Simulation summary

Crystal; Space group; Functional; Theoretical band gap [eV]; observed
Li3CaMnN3; R-3, rhombohedral; DFT-HSE06; 2.75; band gap = 1.19 eV (powder, diffuse reflectance)